According to r2SCAN, tetragonal Sc₄MoAl₃ (I4/mmm, #139) has a formation enthalpy of -0.40 eV per atom.
At the HSE06 level, a (100)-oriented monoclinic LiAuS₂ surface (C2/m, #12) (6.7 Å thick film) (remark: doubtful: two programs disagree under PBEsol) shows a shortest nearest-neighbor distance of 2.353 angstrom.
At the SOGGA level, a Cu-for-Pd substitution in tetragonal HfZr₂Pd (P4/mmm, #123) (1 of 8 replaced) (remark: doubtful: it includes the strain energy of another functional's geometry) shows a ΔE_sub of 1.08 eV.
At the r2SCAN+D4 level, a two-dimensional crystal of monoclinic In₄S₂Se₃Te (Pm, #6) (layer number N = 1) shows a theoretical minimum direct energy gap of 0.951 eV.
At the HISS level, a (101)-oriented tetragonal Sc₃Ru₂Au surface (P4/mmm, #123) (12.3 Å thick film) shows a density of electronic states g(E) within roughly 0.2 eV on either side of the Fermi level of 0.359 states/eV per atom.
According to r2SCAN+rVV10, a neutral vacant O site (next to 1 Co and 1 Ge) in melilite Sr₂CoGe₂O₇ (48-atom host supercell, chemical potentials taken from the elemental phases) (remark: doubtful: it includes the strain energy of another functional's geometry) has a formation enthalpy of 3.76 eV.
In the lab, TiCo2Sn (Fm-3m) shows an ordered moment of 1.03 μB (for Co, Moment per Co). At the PBEsol level, Heusler TiCo₂Sn shows a density of electronic states g(E) within roughly 0.2 eV on either side of the Fermi level of 0.395 states/eV per atom, an average v_F of 2.808 10⁵ m/s and a maximum site-projected spin moment of 1.003 μ_B.
At the r2SCAN level, substitutional Ir (site 2 of 2) in 4H hexagonal silver (1 of 36 replaced) (remark: doubtful: the k-mesh, or the interpolation on it, may be too coarse) shows a density of electronic states g(E) within roughly 0.4 eV on either side of the Fermi level of 0.306 states/eV per atom.
At the HSE06 level, a neutral Pu vacancy in PuPt2 (Fd-3m) (24-atom cell, Pt-rich) (remark: doubtful: it includes the strain energy of another functional's geometry) shows a formation enthalpy of -2.77 eV.
At the rVV10 level, a neutral vacant Se site (site 1 of 3) in monoclinic Mo₃VS₅Se₃ (Pm, #6) (calculated in a cell of 24 atoms) shows a density of electronic states g(E) within roughly 0.4 eV on either side of the Fermi level of 0.418 states/eV per atom.
According to HSE06, a neutral vacant H site (6-fold site) in tetragonal Rb₃PtH₅ (P4/mbm, #127) (36-atom host supercell, chemical potentials taken from the elemental phases) (remark: doubtful: it includes the strain energy of another functional's geometry) has a formation enthalpy of 1.05 eV.
At the PBEsol level, Ag substituting for Ru (14-fold site) in Ru6GeSi5 (Pmmm) (1 in 12) shows a density of electronic states g(E) within roughly 0.4 eV on either side of the Fermi level of 0.345 states/eV per atom.
At the PET-OMat-S (machine-learned potential) level, monoclinic In₂Al₅GaB₂P₁₀ (Cm, #8) shows a formation enthalpy of -0.28 eV per atom.
At the HSE06 level, trigonal Fr₁₁RbH₄Cl₈ (P3m1, #156) shows a unit cell dimension a of 9.823 angstrom and a c-axis lattice parameter of 12.12 angstrom.
At the LDA level, hexagonal Ca₂Pb₃As₃O₁₂Cl (P6₃/m, #176) (remark: doubtful: it includes the strain energy of another functional's geometry) shows a formation enthalpy of -2.05 eV per atom.
According to rev-vdW-DF2, triclinic silver(II) sulfate (AgSO₄) (P-1, #2) has a density of electronic states g(E) within roughly 0.4 eV on either side of the Fermi level of 0.316 states/eV per atom.